{"formula": "Sn3SeTe2", "sg": "P-3m1", "case": "(10-10) surface, 15.1 Å film", "xc": "HSE06@PBE", "computed smallest direct gap [eV]": 0.273}
{"formula": "ordered InTe0.5Se0.5", "sg": "R3m", "case": "sheet, 2 monolayers", "xc": "HSE06@PBE", "computed smallest direct gap [eV]": 1.427}
{"formula": "TlTaS3 (010)", "sg": "Pnma", "case": "d_slab = 3.5 Å", "xc": "GGA-PBEsol", "computed smallest direct gap [eV]": 1.151, "observed": "bulk TlTaS3 (chain structure of edge-sharing double octahedra, Pnma): band gap 0.78 eV (powder, optical measurement)"}
{"formula": "ordered Na0.5Li0.5S (010)", "sg": "C2/m", "case": "d_slab = 9.2 Å", "xc": "HSE06@PBE", "computed smallest direct gap [eV]": 2.692}
{"formula": "CsLiTeO4", "sg": "I-4", "case": "(100) surface, 6.0 Å film", "xc": "PBE+D3(BJ)", "computed smallest direct gap [eV]": 3.103}
{"formula": "3C-silicon carbide (110)", "sg": "F-43m", "case": "d_slab = 9.3 Å, hydrogen termination", "xc": "HSE06@PBE", "computed smallest direct gap [eV]": 2.974, "observed": "bulk SiC (cubic, F-43m): smallest direct gap 6.0 eV (300 K)"}
{"formula": "ordered Hf0.5Zr0.5O2", "sg": "Pc", "xc": "SCAN", "computed smallest direct gap [eV]": 4.717}
{"formula": "SnBiSbSe4", "sg": "R3m", "case": "sheet, 2 layers", "xc": "HSE", "computed smallest direct gap [eV]": 0.628}
{"formula": "Li3As (lithium arsenide)", "sg": "Fm-3m", "case": "(110)-oriented surface, d_slab = 15.2 Å", "xc": "HSE03", "computed smallest direct gap [eV]": 1.588}
{"formula": "Zn3SSeTe (010)", "sg": "Cm", "case": "d_slab = 6.1 Å", "xc": "HSE06@PBE", "computed smallest direct gap [eV]": 2.916}
{"formula": "InGa2Al2As5", "sg": "Cm", "case": "(010) surface, 6.2 Å film", "xc": "GGA-PBE", "computed smallest direct gap [eV]": 0.750}
{"formula": "ordered Sn0.5Ge0.5O2 (100)", "sg": "P-42_1m", "case": "d_slab = 9.2 Å", "xc": "PBE0@PBE", "computed smallest direct gap [eV]": 4.020}